crystal  symmetry  system  functional  result  observed
BiPO4  Cmcm  biaxially strained by +2.25% in the (010) plane  DFT (PBEsol)  lattice constant a 7.152 Å; lattice constant b 6.273 Å; lattice constant c 7.347 Å; density 6.125 g/cm³; mean distance to the nearest neighbour 1.686 Å; shortest distance from Bi to its first shell of neighbours 2.367 Å  unstrained BiPO4 (P21/m): density = 6.323 g/cm³
Nb2P5  Pnma  -  DFT (PBE)  lattice constant a 16.82 Å; lattice constant b 3.357 Å; lattice constant c 7.934 Å; density 5.051 g/cm³; mean distance to the nearest neighbour 2.410 Å; shortest distance from Nb to its first shell of neighbours 2.503 Å  a = 16.727, b = 3.345, c = 7.909 Å (orthorhombic high-pressure phase, quenched, single crystal, 150 K, Pnma setting, single-crystal X-ray diffraction, on the paper's own axes)
Pd3AuCu4  Pmm2  -3% [001] uniaxial strain  DFT (PBEsol)  lattice constant a 3.891 Å; lattice constant b 5.318 Å; lattice constant c 5.115 Å; density 12.09 g/cm³; mean distance to the nearest neighbour 2.523 Å; shortest distance from Cu to its first shell of neighbours 2.502 Å  -
Mo3Ru5  Pmm2  biaxially strained by -3% in the (001) plane  r2SCAN meta-GGA  lattice constant a 2.682 Å; lattice constant b 8.492 Å; lattice constant c 4.870 Å; density 11.88 g/cm³; mean distance to the nearest neighbour 2.632 Å; shortest distance from Mo to its first shell of neighbours 2.631 Å  -
Hf2Zr2C3N  R-3m  biaxially strained by +0.5% in the (0001) plane  r2SCAN meta-GGA  lattice constant a 3.303 Å; lattice constant c 32.13 Å; density 9.673 g/cm³; mean distance to the nearest neighbour 2.295 Å; shortest distance from N to its first shell of neighbours 2.344 Å; longest distance from N to its first shell of neighbours 2.344 Å  -
WMoN3F3  Cm  -  DFT (PBEsol)  lattice constant a 7.809 Å; lattice constant b 7.985 Å; lattice constant c 3.944 Å; density 5.117 g/cm³; mean distance to the nearest neighbour 1.854 Å; β of the conventional cell 90.68 °  -
CoNiSi2  P21  -  DFT (PBE)  lattice constant a 4.459 Å; lattice constant b 4.466 Å; lattice constant c 4.468 Å; density 6.487 g/cm³; mean distance to the nearest neighbour 2.338 Å; β of the conventional cell 90.29 °  -
Sr2BiTaO6  Pmm2  4 GPa  DFT (PBEsol)  lattice constant a 3.945 Å; lattice constant b 7.613 Å; lattice constant c 5.236 Å; density 6.981 g/cm³; mean distance to the nearest neighbour 2.080 Å; shortest distance from Sr to its first shell of neighbours 2.366 Å  -
InGa3N3As  P3m1  -1.2% [0001] uniaxial strain  DFT (PBEsol)  lattice constant a 3.451 Å; lattice constant c 11.48 Å; density 6.181 g/cm³; mean distance to the nearest neighbour 2.034 Å; shortest distance from As to its first shell of neighbours 2.325 Å; longest distance from As to its first shell of neighbours 2.461 Å  -
Ti  P6/mmm  -  DFT (PBEsol)  lattice constant a 4.506 Å; lattice constant c 2.796 Å; density 4.850 g/cm³; mean distance to the nearest neighbour 2.666 Å  a = 4.613, c = 2.825 Å (5.7 K, X-ray diffraction); Ti (P63/mmc): density = 4540 kg/m³ (at STP)
gaspéite (NiCO3)  -  +1% [11-20] uniaxial strain  r2SCAN meta-GGA  lattice constant a 4.599 Å; lattice constant c 14.56 Å; density 4.405 g/cm³; mean distance to the nearest neighbour 1.445 Å; shortest distance from O to its first shell of neighbours 1.290 Å; longest distance from O to its first shell of neighbours 1.291 Å  unstrained NiCO3 (R-3c): density = 4.39 g/cm³ (anhydrous); unstrained NiCO3 (calcite type, R-3c): a = 4.598, c = 14.723 Å (299 K, X-ray diffraction)
Mg3B5C  Amm2  -  DFT (PBE)  lattice constant a 3.519 Å; lattice constant b 3.007 Å; lattice constant c 15.69 Å; density 2.780 g/cm³; mean distance to the nearest neighbour 1.962 Å  -
MnCoPtNi  Pmmm  biaxially strained by +1.5% in the (001) plane  DFT (PBEsol)  lattice constant a 3.642 Å; lattice constant b 3.664 Å; lattice constant c 3.627 Å; density 12.61 g/cm³; mean distance to the nearest neighbour 2.570 Å; shortest distance from Pt to its first shell of neighbours 2.570 Å  -
Ba8Sb4OH2  I4/mmm  biaxially strained by +2.4% in the (001) plane  DFT (PBEsol)  lattice constant a 5.300 Å; lattice constant c 37.07 Å; density 5.114 g/cm³; mean distance to the nearest neighbour 2.915 Å; shortest distance from Sb to its first shell of neighbours 3.368 Å; longest distance from Sb to its first shell of neighbours 4.177 Å  unstrained Ba8Sb4OH2 (I4/mmm): a = 5.153, c = 37.917 Å (X-ray diffraction)
InGaNAs  P3m1  +1% biaxial strain in the (11-20) plane  r2SCAN meta-GGA  lattice constant a 3.788 Å; lattice constant c 6.242 Å; density 5.907 g/cm³; mean distance to the nearest neighbour 2.144 Å; shortest distance from As to its first shell of neighbours 2.390 Å; longest distance from As to its first shell of neighbours 2.667 Å  -
ZrTiO4  P-4m2  10 GPa  DFT (PBEsol)  lattice constant a 3.441 Å; lattice constant c 5.020 Å; density 5.673 g/cm³; mean distance to the nearest neighbour 1.979 Å; shortest distance from O to its first shell of neighbours 1.949 Å; longest distance from O to its first shell of neighbours 2.008 Å  ZrTiO4 (orthorhombic, Pbcn) at ambient pressure: density = 5.15 g/cm³ (theoretical density from unit cell)